## rock-salt AgBr [Fm-3m], at 3 GPa
PBEsol results
cell volume per atom: 21.9 Å^3/atom
experiment: AgBr (Fm-3m) at ambient pressure: volume = 24.04 Å³/atom (diffraction)

## Sn3SiO8 [P2/m], 20 GPa
r2SCAN results
cell volume per atom: 10.2 Å^3/atom

## NiSr2TeO6 [P4/mcc]
PBE results
remark: not the ground state
calculated density: 5.869 g/cm³
mean distance to the closest neighbouring atom: 2.110 Å
unit-cell edge length a: 5.633 Å
c lattice constant: 8.160 Å
experiment: NiSr2TeO6 (monoclinic distorted perovskite, C2/m): density = 6.15 g/cm³ (X-ray density, X-ray diffraction)

## BST 50/50 (BaSrTi2O6) [Cm], (001) in-plane biaxial strain of +3%
PBEsol results
lowest optical phonon frequency at Γ (imaginary shown as negative): 82.71 cm^-1
orientationally averaged electronic relative permittivity ε_r,∞: 5.655
orientationally averaged refractive index in the long-wavelength limit: 2.378
experiment: Ba0.5Sr0.5TiO3 (alloy, Pm-3m): electronic permittivity = 5.37 (298 K, square of refractive index, film deposited at 0% OMR, refractive index squared), refractive index = 2.37 (film, at 600 nm, 298 K)

## La6ZnAlC2 [P4/mmm], on the lattice of La6ZnInC2
PBEsol results
mean distance to the closest neighbouring atom: 2.780 Å
mean bond length between the Al site and its 12 nearest neighbours: 3.631 Å

## TaTiGe2Si2 [F222]
TPSS results
cell volume per atom: 14.8 Å^3/atom

## Mo4S3Se4Te [Cm], +1.6% [010] uniaxial strain
r2SCAN+D3(BJ) results
hole conductivity effective mass (directional harmonic mean): 0.937 m0
strain energy: 2.641 meV atom⁻¹
axial stress under uniaxial loading (tensile positive): 2.703 GPa

## MnTiCa2O6 [P4/mmm]
PW91 results
remark: not the ground state
net spin moment: 0.30 μ_B/atom